Calculated properties

| Formula | Space group | System | lab value | Theory | Remark | Intrinsic resistivity at 300 K [μΩ cm] |
|---|---|---|---|---|---|---|
| RhCuAl₄ | I422 | - | - | DFT-PBEsol | - | 15.8 |
| fluorite-type PtGa₂ | Fm-3m | - | resistivity 19.05 μΩ cm (single crystal, 293 K, four-probe) | DFT-PBEsol | doubtful | 10.9 |
| L12 Ni₃Ge | Pm-3m | under an applied pressure of 12 GPa | - | DFT-PBEsol | doubtful | 31.0 |
| Mo₂AsN | P-6m2 | - | - | DFT-r2SCAN | - | 30.6 |
| NiAs-type IrSn | P6₃/mmc | - | - | DFT-PBEsol | - | 9.6 |
| Hf₂TaC₂N | P-3m1 | - | - | DFT-PBEsol | - | 17.0 |
| ZrTiSi4 | F222 | - | - | DFT-PBEsol | - | 12.8 |
| fluorite-type LaH₂ | - | under biaxial strain of +1% in the (001) plane, other dimensions fixed | unstrained LaH2 (Fm-3m): resistivity 30 μΩ cm (295 K) | DFT-r2SCAN | - | 22.8 |
| SrZn₅ | P6/mmm | - | - | DFT-PBEsol | - | 14.1 |
| NbCu₂Ir | P4/mmm | - | - | DFT-PBEsol | - | 32.3 |
| fcc Ag | - | under an applied pressure of 15 GPa | Ag (Fm-3m) at ambient pressure: resistivity 1.63 μΩ cm (bulk) | DFT-r2SCAN | - | 1.2 |
| AlB2-type YB₂ | - | under biaxial strain of -3.6% in the (0001) plane, other dimensions fixed | unstrained YB2 (P6/mmm): resistivity 39 μΩ cm (300 K) | DFT-PBEsol | - | 12.4 |
| Pt2Si | I4/mmm | - | Pt2Si (I4/mmm): resistivity 35.2 μΩ cm (film, 295 K, four-point probe) | DFT-r2SCAN | - | 4.2 |
| face-centered cubic Pt | - | under an applied pressure of 6 GPa | Pt (Fm-3m) at ambient pressure: resistivity 10 μΩ cm (293 K) | DFT-PBEsol | - | 7.4 |
| gamma-MoC | P-6m2 | - | MoC (hexagonal): resistivity 50 μΩ cm | DFT-PBEsol | - | 7.7 |
| fcc Pd | - | biaxial ε_∥ = +1.5%, (001) plane | unstrained Pd (Fm-3m): resistivity 10.73 μΩ cm (polycrystal, 298 K) | DFT-PBEsol | - | 8.4 |